Simulation summary

* Sc4AlN5 (I4/m): r²SCAN+rVV10 average volume per atom 10.8 A^3/atom
* VFe2Rh (I4/mmm): vdW-DF-cx+SOC (remark: doubtful) calculated band gap E_g 0.00 eV
* Hf3S5Se (R3): DD-PBE0 calculated smallest direct gap 2.263 eV [experiment: Hf3S5Se (alloy, P-3m1): band gap 1.73 eV (300 K, optical absorption edge)]
* HgMg2S2Se (R3m): PET-OMAD-S (machine-learned potential) (remark: without LO-TO splitting) highest-frequency Γ mode without LO–TO splitting 330 cm^-1
* H2AlBr5 (P1): MGGAC conduction-band effective mass 0.50 mₑ
* Hg4Se3Te (Cm): DFT (LDA) (remark: doubtful: it includes the strain energy of another functional's geometry) formation energy per atom -0.16 eV/atom
* BaSr2MgAg2 (I4mm): DFT-r2SCAN formation energy per atom -0.16 eV/atom
* V2ZnN (R-3m): vdW-DF-C09 average DOS within approximately ±0.2 eV of the Fermi level 0.600 states/eV per atom, avg. Fermi velocity v_F 3.158 10⁵ m/s